First-principles data

| Compound | Space group | Case | Functional | Remark | Result | measured |
|---|---|---|---|---|---|---|
| orthorhombic Al1 N2 Sc1 | Pmc21 | V_Al^0, 32-atom supercell | AK13 | - | net spin magnetic moment per cell 1 Bohr magnetons; maximum site-projected spin moment 0.327 Bohr magnetons | - |
| 3R-CuInO2 | - | - | HISS | - | calculated widest gap in the density of states around E_F 2.674 eV; calculated HOMO-LUMO gap 2.674 eV | - |
| trigonal Mo3 N5 Ta1 W1 | P3m1 | Hf_W, 1/4 substitution | PBEsol | - | density of states within about 0.4 eV of the Fermi energy 0.452 states/eV per atom | - |
| monoclinic Ba1 Cu1 O7 Si2 Sr1 | P21 | - | r2SCAN+D4 | doubtful | harmonic mean of the directional hole effective masses 2.306 mₑ | - |
| tetragonal Hf3 Rh2 Zr1 | P4/mmm | (110) surface, thickness t = 6.9 Å | BEEF-vdW | doubtful: it includes the strain energy of another functional's geometry | γ_surf 1.76 J m⁻² | - |
| tetragonal Cu2 Pd5 Sb1 | I4/mmm | (100) surface, thickness t = 10.1 Å | r2SCAN+SOC | - | density of states within about 0.2 eV of the Fermi energy 0.419 states/eV per atom | - |
| triclinic Mo1 Ti5 | P-1 | (001) surface, thickness t = 19.8 Å | PBEsol | - | density of states within about 0.2 eV of the Fermi energy 1.428 states/eV per atom | - |
| tetragonal Mo1 Nb1 | P4/nmm | (100) surface, thickness t = 6.8 Å | HSEsol | - | density of states within about 0.2 eV of the Fermi energy 0.819 states/eV per atom | - |
| orthorhombic As1 In4 P1 Sb2 | Amm2 | - | PET-OMAD-S (machine-learned potential) | - | isotropic shear modulus μ (Hill approximation) 21.80 GPa; polycrystalline Young's modulus (Hill) 56.86 GPa; Poisson's ratio (Hill) 0.304; estimated Vickers hardness (empirical correlation) 3.291 GPa; polycrystalline longitudinal sound velocity 3.754 km s⁻¹; polycrystalline transverse sound velocity 1.991 km s⁻¹ | - |
| monoclinic Hf1 In5 Zn2 Zr3 | Pm | - | rVV10 | doubtful: it includes the strain energy of another functional's geometry | mixing energy relative to Zr4Zn2In5 and Hf4Zn2In5 in the P2/m structure -2.372 meV/atom | - |
| orthorhombic Al1 C1 Y1 | Cmcm | (110) surface, thickness t = 9.7 Å | HISS | - | calculated band gap 0.00 eV | - |
| MnNiP | P4/nmm | (001) surface, 11.6 Å film | r2SCAN+rVV10 | - | density of states within about 0.2 eV of the Fermi energy 0.460 states/eV per atom; electron spin polarization in an energy window around E_F 45.83 %; maximum site-projected spin moment 4.019 Bohr magnetons | - |
| K4InBrCl4 | Cm | - | r2SCAN | - | calculated band gap 3.55 eV | - |
| AgInZrTe3 | P-1 | P substituting for Te (3-fold site), 1 in 18 | r2SCAN | doubtful | ΔE_sub 0.68 eV | - |
| tetragonal Ge2 Ir1 La1 Mg1 | I-4m2 | (100) surface, thickness t = 8.3 Å | PBEsol | - | calculated band gap 0.00 eV | - |
| Fe2AlB2 MAB phase | - | - | MVS | - | density of states within about 0.4 eV of the Fermi energy 0.290 states/eV per atom; electron spin polarization in an energy window around E_F -32.47 %; maximum site-projected spin moment 1.810 Bohr magnetons | ordered moment 1.3 μB (for Fe, at 8 K, by neutron diffraction, on a powder) |